First-principles data

Co₃IrN (space group Pm-3m) by r2SCAN meta-GGA (remark: doubtful) => volume 10.7 Å³ per atom
CuCr5Se8 (space group F-43m), -2.4% biaxial strain in the (001) plane by DFT (PBEsol) => volume 19.3 Å³ per atom
La₂PbHfO₆ (space group R3) by SevenNet-0 (machine-learned potential) => volume 16.8 Å³ per atom
MoO₃ (molybdic anhydride) (space group P6/mmm) by HSE06 hybrid DFT => volume 10.3 Å³ per atom [measured: MoO3 (Pnma): volume 12.69 Å³/atom (diffraction)]
ordered Hg₀.₂Cd₀.₈S (space group I-4) by DFT (PBEsol) => volume 24.9 Å³ per atom
PtCo₅Al₆ (space group Cmmm), under 2 GPa pressure by SOGGA => volume 11.6 Å³ per atom
SrCaIrPtSn₄ (space group Amm2), -0.5% biaxial strain parallel to (001) by HISS => volume 23.0 Å³ per atom
Ba₂Cu₂BiAs (space group P-6m2), under 1.5 GPa pressure by SevenNet-l3i5 (machine-learned potential) => volume 27.5 Å³ per atom
Mo₄Cr₃WMn₄Si₄ (space group P-43m) by DFT (PBEsol) => volume 12.4 Å³ per atom
Cr₃Al₄ (space group I4/mmm) by PET-OMat-S (machine-learned potential) => volume 13.6 Å³ per atom
CuInSeS (space group P-4) by PET-MAD-S 1.6 (machine-learned potential) => volume 22.8 Å³ per atom
Hf₂Ta₃As₄ (space group Cm) by DFT (PBEsol) => volume 19.1 Å³ per atom
Y₂Al₃Si₂ (space group C2/m) by HSE06 hybrid DFT => volume 19.0 Å³ per atom [measured: volume 19.11 Å³/atom (293 K, diffraction)]
CoCuSn6 (space group R-3) by SevenNet-0 (machine-learned potential) => volume 23.7 Å³ per atom
Ag2F3 (space group R-3c), started as R-3c by r2SCAN meta-GGA => volume 14.4 Å³ per atom
SrBiSbB₂O₇ (space group R3) by r2SCAN meta-GGA => volume 13.4 Å³ per atom
Ca₂Ir₄InGe₃ (space group P-4m2), uniaxial strain ε = -3.6% along [001] by r²SCAN+D3(BJ) => volume 18.3 Å³ per atom
Sr3Li4Si2 (space group C2/m) by DFT (PBEsol) => volume 24.6 Å³ per atom
chalcopyrite zinc germanium diarsenide, under 0.5 GPa pressure by DFT-LDA => volume 22.0 Å³ per atom [measured: ZnGeAs2 (I-42d) at ambient pressure: volume 22.40 Å³/atom (diffraction)]
Hf₅Bi₄ (space group I4/m), -0.8% biaxial strain parallel to (001) by HSE06 hybrid DFT => volume 25.8 Å³ per atom
ZnGa₃AsTe₄ (space group P1) by DFT (PBEsol) => volume 28.0 Å³ per atom
MnCu₅ (space group Cmmm) by MACE-MPA-0 (machine-learned potential) => volume 12.5 Å³ per atom
Co4Pd5PtNi2 (space group P1), P1 order with 25% unlike pairs by DFT (PBEsol) => volume 12.8 Å³ per atom
TlInCdGeSe₄ (space group I222) by DFT (PBEsol) => volume 25.9 Å³ per atom
Si (space group Ia-3), +2.4% uniaxial strain along [001] by HSE06 hybrid DFT => volume 18.4 Å³ per atom [measured: unstrained Si (Ia-3): volume 18.26 Å³/atom (diffraction)]
In₂Ga₅P₇ (space group R3m), uniaxial strain ε = +3% along [0001] by r2SCAN meta-GGA => volume 22.2 Å³ per atom
ordered Cs₀.₇₅Rb₀.₂₅Cl (space group Im-3m) by rev-vdW-DF2 => volume 33.7 Å³ per atom
V₇Cu (space group Im-3m) by r2SCAN meta-GGA => volume 13.0 Å³ per atom
InSnBi (space group Pnma), +1% biaxial strain parallel to (010) by DFT (PBEsol) => volume 28.6 Å³ per atom
Mg2GdPd (space group I4/mmm) by MACE-MPA-0 (machine-learned potential) (remark: doubtful) => volume 21.4 Å³ per atom
C₈H₅ClN₄ (space group P-1) by vdW-DF3-opt2 => volume 10.7 Å³ per atom [measured: volume 11.48 Å³/atom (187 K, diffraction)]
Co₂PdFe₉ (space group P4/mmm) by r2SCAN meta-GGA => volume 11.9 Å³ per atom